Simulation summary

[LAK] Ca4LaO(BO3)3 in Cm: incompressibility = 105 GPa
[BLYP] rock-salt TiN: incompressibility = 258 GPa [experimental value: bulk modulus 318 GPa (rock-salt)]
[vdW-DF-cx] Bi12SiO20 in I23: rigidity modulus μ of the isotropic aggregate = 35.5 GPa, Young's modulus (isotropic average) = 90.2 GPa, isotropic Poisson ratio ν = 0.271, elastic constant C11 = 134 GPa, elastic constant C12 = 31.8 GPa, elastic constant C13 = 31.8 GPa [experimental value: shear modulus 33 GPa, Young's modulus 84 GPa, Poisson's ratio 0.28, C11 129.8 GPa, C12 29.7 GPa (cubic, single crystal, 298 K)]
[HSEsol] chalcopyrite CdSnAs2 in I-42d: T_Debye = 243 K [experimental value: Debye temperature 223 K (from elastic constants)]
[HSE06 with spin-orbit coupling] Zn2In2S5 in R3m, on the r2SCAN+rVV10 structure: calculated energy gap = 0.84 eV [experimental value: band gap 2.7 eV (IIIa, 300 K, direct, E perpendicular to c, absorption)]
[revTPSS] L12 ScPt3 in Pm-3m: magnetic moment per atom = 0.00 μB per atom
[vdW-DF2] gamma-CuBr in F-43m: rigidity modulus μ of the isotropic aggregate = 9.03 GPa, Young's modulus (isotropic average) = 24.9 GPa, isotropic Poisson ratio ν = 0.380, elastic constant C11 = 41.1 GPa, elastic constant C12 = 31.3 GPa, elastic constant C13 = 31.3 GPa [experimental value: C11 43.5 GPa, C12 34.9 GPa]
[PBEsol] famatinite-type Cu3SbSe4: elastic constant C33 = 86.0 GPa, elastic constant C44 = 30.1 GPa, elastic constant C66 = 27.3 GPa
[HSE06] TlCuSe2 in I-42d: volume = 25.8 Å³/atom [experimental value: volume 24.81 Å³/atom (diffraction)]
[rVV10] scacchite (MnCl2) in R-3m: spin moment at the Mn site = 4.33 μB
[r2SCAN+D4, Reuss's bound, as under hydrostatic pressure] alpha-As2Te3: incompressibility = 21 GPa [experimental value: bulk modulus 24 GPa (powder, high-pressure X-ray diffraction)]
[r2SCAN+rVV10] β-SrCN2: cohesive energy = 5.82 eV atom⁻¹
[revPBE+D3] Bi2Hg3S2Cl8 in C2/m: a-axis length = 13.073 Å, unit-cell edge length b = 7.409 Å, unit-cell edge length c = 9.258 Å, unit-cell angle β = 117.49 deg [experimental value: a = 12.938, b = 7.383, c = 9.261 Å (on the paper's own axes)]
[PBEsol] KSi2P3 in C2/c: a-axis length = 10.107 Å, unit-cell edge length b = 10.106 Å, unit-cell edge length c = 21.040 Å, unit-cell angle β = 96.89 deg
[vdW-DF-cx] D03 Fe3Ga in Fm-3m: E_f = -0.11 eV atom⁻¹
[AM05] BaV2O6·H2O in P2_12_12_1: a-axis length = 7.383 Å, unit-cell edge length b = 8.987 Å, unit-cell edge length c = 10.120 Å
[vdW-DF-cx] Ti3GeC2 in P6_3/mmc: magnetic moment per atom = 0.00 μB per atom
[BLYP] cubic CoSe2 in Pa-3: E_f = -0.16 eV atom⁻¹ [experimental value: formation enthalpy -92.5 kJ/mol (298.15 K, from cell measurements at 343 to 431 K, electrochemical cell)]
[PBEsol] CoPS3 in C2/m: longitudinal velocity of sound = 3.83 km s⁻¹, transverse sound speed cT = 2.09 km s⁻¹, T_Debye = 193 K
[HSE06 with spin-orbit coupling] Sn2Ta2O7 in Fd-3m, on the r2SCAN structure: calculated direct band gap = 2.30 eV
[BEEF-vdW] NbPt3 in P2_1/m: volume = 16.1 Å³/atom [experimental value: volume 15.35 Å³/atom (diffraction)]
[revPBE+D3] Li2In2GeS6 in Cc: a-axis length = 12.035 Å, unit-cell edge length b = 6.914 Å, unit-cell edge length c = 12.064 Å, unit-cell angle β = 110.90 deg [experimental value: a = 12.165, b = 7.084, c = 12.131 Å (single crystal, 296 K, single-crystal diffraction, on the paper's own axes)]
[optB88-vdW] hexagonal close-packed Tm (remark: 4f moments left out): magnetic moment per atom = 0.00 μB per atom [experimental value: saturation moment per atom 7.14 μB (extrapolated to 0 K)]
[PBEsol] B1 RbI (remark: of the electrons alone, at long wavelengths): refractive index = 1.69, double refraction = 0.000 [experimental value: refractive index 1.67 (at 488 nm)]
[r²SCAN] zinc-blende BP in F-43m: rigidity modulus μ of the isotropic aggregate = 174 GPa, Young's modulus (isotropic average) = 388 GPa, isotropic Poisson ratio ν = 0.118, elastic constant C11 = 361 GPa, elastic constant C12 = 73.5 GPa, elastic constant C13 = 73.5 GPa [experimental value: shear modulus 136 GPa, Young's modulus 362 GPa (polycrystal, nanoindentation), Poisson's ratio 0.15 (polycrystal, derived from nanoindentation modulus and X-ray bulk modulus), C11 315 GPa (293 K), C12 100 GPa (zincblende, 298 K, Brillouin scattering)]
[LDA] tetragonal zircon BiVO4: rigidity modulus μ of the isotropic aggregate = 37.7 GPa, Young's modulus (isotropic average) = 103 GPa, isotropic Poisson ratio ν = 0.371, elastic constant C11 = 221 GPa, elastic constant C12 = 50.8 GPa, elastic constant C13 = 95.7 GPa
[PBEsol] Ta5Ge3 in I4/mcm: E_f = -0.43 eV atom⁻¹
[r2SCANh] delta-CsPbI3: volume = 46.4 Å³/atom [experimental value: volume 44.51 Å³/atom (295 K, diffraction)]
[PBE+D3] dysprosium gallium garnet (Dy3Ga5O12): high-frequency dielectric constant = 4.17
[MS2] NiPS3 in C2/m: calculated direct band gap = 2.00 eV [experimental value: optical gap 1.8 eV (roughly, the onset of absorption above weak d–d peaks, between 10 and 400 K, by spectroscopic ellipsometry, on a single crystal)]
[GLLB-SC] ZrGeTe4 in Cmc2_1, structure relaxed with r2SCAN+rVV10: calculated energy gap = 0.63 eV [experimental value: band gap 0.5 eV (photoresponse onset)]
[PBEsol] KBiSe2 in R-3m: E_f = -0.79 eV atom⁻¹